Computed values

When trigonal In6P3AsSb2 [P3m1] is calculated with M06-HF, the theoretical band gap is 4.21 eV.
We ran PBEsol on trigonal CaBAsO5 [P3_121] (remark: doubtful) and found that its directional harmonic mean hole mass ⟨1/m_h*⟩⁻¹ is 1.467 m_e.
When orthorhombic CsTlF2 [Amm2] is calculated with r²SCAN, the effective mass of electrons is 0.51 m_e.
When LaCoIn4 [Cmcm] is calculated with r²SCAN, the unit-cell parameter a is 4.494 Å, the cell parameter along the b axis is 17.08 Å, the c-axis length is 7.163 Å, the density is 7.937 g/cm3 and the average distance from each atom to its closest neighbor is 2.784 Å.
We ran PBEsol on trigonal K2NaTa3O9 [P-3m1] and found that its mean atomic volume is 12.6 Å³ per atom.
We ran PBEsol on monoclinic Cu2SiTe3 [Cm] (Cm ordered phase) and found that its formation enthalpy is 0.01 eV/atom.
When orthorhombic Al5P2AsSb2 [Imm2] (at p = 6 GPa) is calculated with mBJ (remark: doubtful), the effective mass of electrons is 0.54 m_e.
We ran r²SCAN on La2MoWN6 [R3] and found that its density is 8.160 g/cm3, its average distance from each atom to its closest neighbor is 2.009 Å, its unit-cell parameter a is 5.690 Å, its c-axis length is 13.97 Å and its average of the 6 shortest interatomic distances from the La site is 2.601 Å.
We ran r²SCAN on tetragonal RaCr2Bi2 [I4/mmm] (at p = 2 GPa) and found that its unit-cell parameter a is 4.813 Å, its c-axis length is 12.49 Å, its density is 8.586 g/cm3, its average distance from each atom to its closest neighbor is 3.006 Å, its shortest bond length from Ra to its first coordination sphere is 3.792 Å and its longest Ra bond length in the first coordination shell is 3.942 Å.
We ran HSE06 on orthorhombic PbCd3SeTe3 [Pmm2] and found that its formation enthalpy is -0.52 eV/atom.
When Bi2S3 [P31c] (-1.6% biaxial strain in the (0001) plane) is calculated with PET-OMAD-S (machine-learned potential), the energy relative to the unstrained structure is 2.586 meV per atom and the average in-plane normal stress (+ tensile, − compressive) is -1.085 GPa.
We ran r2SCAN+rVV10 on orthorhombic NbNi2 [Immm] and found that its mean atomic volume is 12.7 Å³ per atom.
When tetragonal PdNi3Ge2 [P4mm] is calculated with r²SCAN, the average DOS within approximately ±0.2 eV of the Fermi level is 0.193 states/eV per atom.
Measurements on BaV4O9 (P2/c) find a volume of 11.73 Å³/atom (250 K, diffraction). When orthorhombic BaV4O9 [Pmmn] is calculated with CHGNet 0.3.0 (machine-learned potential), the mean atomic volume is 12.6 Å³ per atom.
When Hg3Zn5S6Se2 [P3m1] is calculated with AM05 (remark: doubtful: the gap is so narrow that the bands may be crossed or inverted), the theoretical minimum direct band gap is 0.019 eV.
We ran HSE06 on monoclinic Cu2ZnSnSe2Te2 [C2] (uniaxial [001] strain of +0.75%) and found that its theoretical band gap is 0.57 eV.
We ran PET-OMat-S (machine-learned potential) on tetragonal Ni4FeGa5 [P4/mmm] and found that its modulus of rigidity (Hill average) is 49.58 GPa, its Young's modulus (Voigt–Reuss–Hill average) is 134.4 GPa, its c11 is 185.8 GPa, its c12 is 136.4 GPa, its c13 is 140.8 GPa and its c33 is 183.2 GPa.
When alpha-CF4 is calculated with LDA (remark: doubtful), the directional harmonic mean hole mass ⟨1/m_h*⟩⁻¹ is 5.990 m_e.
We ran r²SCAN on rhombohedral BaBiSeS [R3m] (constrained to the CaBiSeS lattice) and found that its theoretical band gap is 0.00 eV.
When tetragonal Rh4CuZnGa2 [P4/mmm] is calculated with vdW-DF-cx, the average DOS within approximately ±0.2 eV of the Fermi level is 0.608 states/eV per atom.
When hexagonal Hf2Co3Si [P6_3/mmc] is calculated with HSE06, the c33 is 397.5 GPa, the c44 is 51.17 GPa, the VRH Poisson's ratio is 0.301, the longitudinal sound velocity v_l (polycrystalline) is 5.324 km/s, the S-wave velocity of the polycrystalline material is 2.841 km/s and the θ_D^el is 398.5 K.
When tetragonal Mg3La4Ge [P4/mmm] is calculated with PET-OMAD-S (machine-learned potential), the K_0 is 39 GPa.
When unstrained TaSi2 (P6422) is measured, the band gap is 0 eV (a metal, no gap). We ran LAK on orthorhombic TaSi2 [Pnma] (constrained to the MoSi2 lattice) and found that its theoretical band gap is 0.00 eV.
When MoRu2Ni [P4/mmm] (+1.6% uniaxial strain along [100]) is calculated with PBEsol, the average DOS within approximately ±0.2 eV of the Fermi level is 0.696 states/eV per atom, the average electron speed at the Fermi level is 4.428 10⁵ m/s, the energy relative to the unstrained structure is 3.280 meV per atom and the uniaxial stress (+ tensile, − compressive) is 5.157 GPa.
We ran HSE06 on rhombohedral CoAg [R-3m] (at p = 6 GPa) and found that its net magnetization is 1.00 μB/atom.
When cubic Ba2ScAuSe6 [Fm-3m] is calculated with MACE-MPA-0 (machine-learned potential), the c11 is 73.76 GPa, the c12 is 30.35 GPa and the c44 is -3.96 GPa.
We ran MACE-MPA-0 (machine-learned potential) on orthorhombic Nb8Rh [Fmmm] and found that its lowest ω_opt(Γ) (< 0 if imaginary) is 109.3 cm-1.
When hexagonal Y2NiGe3 [P6/mmm] is calculated with r²SCAN, the unit-cell parameter a is 8.155 Å, the c-axis length is 4.080 Å, the density is 6.423 g/cm3, the average distance from each atom to its closest neighbor is 2.541 Å, the shortest bond length from Y to its first coordination sphere is 3.080 Å and the longest Y bond length in the first coordination shell is 3.188 Å.
We ran Stillinger-Weber (force field) on orthorhombic Zn3STe2 [C222] (under biaxial strain of -0.75% in the (001) plane) (remark: doubtful: it relaxed to a cell whose proportions differ from the given one's by over 8%) and found that its mean atomic volume is 23.8 Å³ per atom.
We ran optB88-vdW on monoclinic Cu3Al5 [C2/m] (at p = 8 GPa) and found that its average DOS within approximately ±0.2 eV of the Fermi level is 0.310 states/eV per atom.
When tetragonal TaAg5 [P4/mmm] is calculated with r²SCAN, the mean atomic volume is 17.3 Å³ per atom.
When WO3 (P21/c) is measured, the volume is 13.22 Å³/atom (diffraction). When hexagonal WO3 [P6_322] is calculated with PBEsol, the mean atomic volume is 11.9 Å³ per atom.